Simulation summary

| Crystal | Symmetry | System | experimental value | Method | Remark | Result |
|---|---|---|---|---|---|---|
| Hg2GeS4 | No. 121 | - | - | HSE06 | - | theoretical band gap 2.0 eV |
| (01-15)-oriented In3Se2 surface | No. 166 | - | - | r2SCAN+rVV10 | perhaps lowered by a distortion | surface energy 0.3 J/m2 |
| CdSnAsP | I212121 | gap: HSE06, wavelength: 589, thickness: 500 | - | r2SCAN with spin-orbit coupling, by independent particles and with the shift to HSE06's gap | rough | absorption coefficient at 589 nm with spin-orbit coupling 12.86 per μm |
| Ruddlesden–Popper Ba3Zr2O7 | - | - | - | B3LYP | - | theoretical least direct gap 5.22 eV; theoretical band gap with spin-orbit coupling 5.03 eV; density 5.95 g/cm³; energy above competing phases -1 meV/atom |
| B1 lead selenide | - | - | density 8.26 g/cm³ (rock salt), cohesive energy 523 kJ/mol, or 2.71 eV per atom (heats of formation) | r2SCAN+rVV10 | - | density 8.21 g/cm³; energy above competing phases -358 meV/atom; cohesive energy 3.57 eV/atom |
| TmCu4Ag | No. 216 | - | - | r²SCAN | - | bulk modulus 125 GPa |
| ScSb | P63/mmc | - | ScSb (Fm-3m): volume 25.14 Å³/atom (diffraction) | r2SCAN+rVV10 | - | volume 25 Å³/atom |
| Hf6In2N | No. 164 | - | - | r²SCAN | - | energy of formation -0.6 eV/atom |
| Ba3Nb2O7 | No. 139 | - | - | anisotropic Eliashberg theory in r2SCAN | - | superconducting temperature by anisotropic Eliashberg theory in r2SCAN, with any correction for spin-orbit coupling 0.0 K |
| LiAsF6·H2O | Imma | (121) surface | - | r2SCAN+rVV10 | - | ionization energy 8.4 eV |
| SrWN3 | No. 1 | - | - | r²SCAN | - | electronic permittivity by r2SCAN 7.23 |
| MgMnCr4O8 | No. 216 | - | - | r2SCAN+U | - | density 4.66 g/cm³; energy above competing phases 2 meV/atom |
| (010)-oriented AsTeSe3 surface | No. 11 | - | - | r2SCAN+rVV10 | perhaps lowered by a distortion | surface energy 0.1 J/m2 |
| (150)-oriented TiNbB surface | No. 63 | - | - | r²SCAN | - | surface energy 2.5 J/m2 |
| smirnite (Bi2O2(TeO3)) | - | - | band gap 3.21 eV | HSE06 | - | theoretical band gap 3.4 eV |
| HfTiO4 | P2/c | - | HfTiO4 (Pbcn): density 7.21 g/cm³ | r2SCAN+U | - | density 7.23 g/cm³ |
| Sc3N2S | No. 194 | - | - | r²SCAN | - | resistivity at 300 K of a square wire 8 nm wide in r2SCAN, with any correction for spin-orbit coupling 22.7 μΩ cm; Drude lifetime of the electrons at 300 K in r2SCAN, with any correction for spin-orbit coupling 22.9 fs; phonon-limited resistivity at 77 K by Ziman's formula in r2SCAN, with any correction for spin-orbit coupling 0.67 μΩ cm; plasma energy in r2SCAN, with any correction for spin-orbit coupling 3.49 eV; rise of the phonon-limited resistivity with temperature at 300 K in r2SCAN, with any correction for spin-orbit coupling 0.481 % per K; ratio of the highest to the lowest resistivity by direction in r2SCAN, with any correction for spin-orbit coupling 33.28 |
| GaAl3P4 | No. 215 | - | - | r²SCAN | - | net moment 0.0 μB/atom |
| MgCN2 | R-3m | (01-12) surface | - | r2SCAN+rVV10 | - | surface energy 0.7 J/m2 |
| MgCd2ZnS4 | No. 82 | - | - | Boltzmann equation in r2SCAN+rVV10 | - | share of the lattice thermal conductivity that is tunnelling between modes at 300 K by the Boltzmann equation in r2SCAN 1.11 %; ratio of the lattice thermal conductivity in r2SCAN with dispersion forces at 300 K in the best direction to that in the worst 1.07; lattice thermal conductivity in r2SCAN with dispersion forces at 300 K in the worst direction 7.70 W/(m K); mean width of the phonons, as a share of their frequency, in r2SCAN with dispersion forces at 300 K 1.4 %; mean lattice thermal conductivity at 300 K by the Boltzmann equation in r2SCAN 8.06 W/(m K) |
| CaPbTi2O6 | No. 26 | - | - | HSE06 | - | theoretical band gap 3.5 eV |
| (131)-oriented Ca5P8 surface | No. 12 | - | - | r²SCAN | - | ionization energy 4.4 eV |
| (112)-oriented Y3Pd2Zn9 surface | No. 71 | - | - | r²SCAN | - | work function 3.5 eV |
| BaMg2Si2O7 | No. 15 | - | - | r²SCAN | - | net moment 0.0 μB/atom |